First-principles data

crystal & symmetry & method & remark & formation energy [eV/atom] & observed \\
\hline
TaWB & Cmcm & PET-MAD-S 1.6 (machine-learned potential) & - & -0.58 & - \\
Ti$_2$NbAl$_9$ & Fmmm & r2SCAN & - & -0.45 & - \\
famatinite Cu$_3$SbS$_4$ & - & LDA & doubtful: it includes the strain energy of another functional's geometry & -0.33 & formation enthalpy = -248 kJ/mol, or -0.321 eV/atom (powder, 298 K, EMF) \\
CaPdSb$_2$O$_6$ & R3 & LDA & doubtful: it includes the strain energy of another functional's geometry & -1.65 & - \\
Ta$_8$Al$_2$SiGe & P422 & PBEsol & - & -0.33 & - \\
Sc$_3$Si & Pm$\bar{3}$m & TPSS & - & -0.37 & - \\
La2Se3 & P21/m & r2SCAN+rVV10 & - & -2.27 & La2Se3 (I-43d): formation enthalpy = -933.5 kJ/mol \\
Na$_4$AgI$_5$ & Immm & PET-OMat-S (machine-learned potential) & - & -1.15 & - \\
Ba2ZnSn & Fm-3m & PBEsol+SOC & - & -0.47 & - \\
RbKZn$_2$P$_2$ & P$\bar{3}$m1 & SevenNet-0 (machine-learned potential) & - & -0.47 & - \\
strontium superoxide & C2/c & HSE06 & - & -0.81 & - \\
AgTaS3 & Cmcm & HSE06 & doubtful: it includes the strain energy of another functional's geometry & -0.77 & - \\
Cu3Au-type HfIr$_3$ & - & RPA@PBEsol & doubtful: it includes the strain energy of another functional's geometry & -0.82 & - \\
TlInPd2F6 & Fm-3m & SCAN & doubtful: it includes the strain energy of another functional's geometry & -1.56 & - \\
Nb$_2$TiSiC$_4$ & P3m1 & PBEsol & - & 0.02 & - \\
ZnPbSn$_2$S$_2$Se$_2$ & P2/m & PBEsol & - & -0.40 & - \\